{"formula": "VRu3", "sg": "#221", "xc": "MACE-MPA-0 (machine-learned potential)", "ΔEf [eV per atom]": -0.07}
{"formula": "Cd8SSe7", "sg": "#156", "xc": "DFT-r2SCAN", "ΔEf [eV per atom]": -0.76}
{"formula": "C2N2S4", "sg": "#14", "xc": "rVV10", "ΔEf [eV per atom]": 0.25}
{"formula": "MnPtO3", "sg": "R-3", "xc": "RPA@r2SCAN", "ΔEf [eV per atom]": -1.14}
{"formula": "Ba3Sr2Nb4O15", "sg": "#156", "xc": "DFT-PBEsol", "ΔEf [eV per atom]": -3.02}
{"formula": "HfZrGa2", "sg": "#14", "xc": "vdW-DF2", "remark": "doubtful: it includes the strain energy of another functional's geometry", "ΔEf [eV per atom]": -0.34}
{"formula": "MgHg4Se2Te3", "sg": "#160", "xc": "r2SCAN+D4", "remark": "doubtful: it includes the strain energy of another functional's geometry", "ΔEf [eV per atom]": -0.36}
{"formula": "CuSi", "sg": "#216", "xc": "OFR2", "ΔEf [eV per atom]": 0.65}
{"formula": "NbMoC2", "sg": "#187", "xc": "DFT-r2SCAN", "ΔEf [eV per atom]": -0.24}
{"formula": "TiSn4S8Se2", "sg": "#12", "xc": "PET-OMat-S+D3(BJ) (machine-learned potential)", "ΔEf [eV per atom]": -0.64}
{"formula": "SnGeO4", "sg": "I-4", "xc": "RPA@r2SCAN", "ΔEf [eV per atom]": -1.64}
{"formula": "Nb3ZrSi2Sn2", "sg": "#187", "xc": "PET-OMat-S (machine-learned potential)", "ΔEf [eV per atom]": -0.31}
{"formula": "GdMnTiSn2", "sg": "I-4m2", "xc": "mBEEF", "remark": "not the ground state; doubtful: it includes the strain energy of another functional's geometry", "ΔEf [eV per atom]": -0.36}
{"formula": "ScP", "sg": "P-6m2", "xc": "DFT-r2SCAN", "ΔEf [eV per atom]": -1.35, "measured": "ScP (Fm-3m): formation enthalpy = -343 kJ/mol, or -1.78 eV/atom (298 K, Knudsen effusion at 1767-2209 K)"}
{"formula": "Zr4CoGa", "sg": "#124", "xc": "PET-OMat-S (machine-learned potential)", "ΔEf [eV per atom]": -0.36}
{"formula": "Fe5Ni4Si3", "sg": "Imm2", "case": "Imm2 order with 50% unlike pairs", "xc": "DFT-PBEsol", "ΔEf [eV per atom]": -0.36}
{"formula": "YScO3", "sg": "#31", "xc": "TPSS", "remark": "doubtful: it includes the strain energy of another functional's geometry", "ΔEf [eV per atom]": -3.51}
{"formula": "As4SO7", "sg": "#2", "xc": "rev-vdW-DF2", "ΔEf [eV per atom]": -1.06}
{"formula": "Hf2Pt2Se5Te3", "sg": "#6", "xc": "optB88-vdW", "remark": "doubtful: it includes the strain energy of another functional's geometry", "ΔEf [eV per atom]": -0.69}
{"formula": "Mg2HgCdSe4", "sg": "#157", "xc": "DFT-HSE06", "ΔEf [eV per atom]": -0.97}
{"formula": "MgCd4S4Se", "sg": "#44", "xc": "DFT-r2SCAN", "ΔEf [eV per atom]": -0.95}
{"formula": "La4Y4SnGe3C2", "sg": "#38", "xc": "DFT-PBEsol", "ΔEf [eV per atom]": -0.73}
{"formula": "NaLi2Y3S6", "sg": "#12", "xc": "PET-OMat-S (machine-learned potential)", "ΔEf [eV per atom]": -1.87}
{"formula": "Rh2CuNiAl2", "sg": "#65", "xc": "DFT (LDA)", "remark": "doubtful: it includes the strain energy of another functional's geometry", "ΔEf [eV per atom]": -0.24}